Calculated properties

Zn2Cd3Te5 in I-4m2 by PBEsol => average volume per atom 31.6 A^3/atom
Sn2Pd in Fm-3m, uniaxial [001] strain of +1.5% by PBEsol => average volume per atom 22.4 A^3/atom; vs expt.: unstrained Sn2Pd (I41/acd): volume = 21.37 Å³/atom (diffraction)
wurtzite zinc(II) oxide, (10-10) biaxial strain, ε = -2.25% by AM05 => average volume per atom 11.7 A^3/atom; vs expt.: unstrained ZnO (P63mc): volume = 11.90 Å³/atom (293 K, diffraction)
Ca2ClFAt2 in P-4m2 by r2SCAN+D3(BJ)-ATM => average volume per atom 29.0 A^3/atom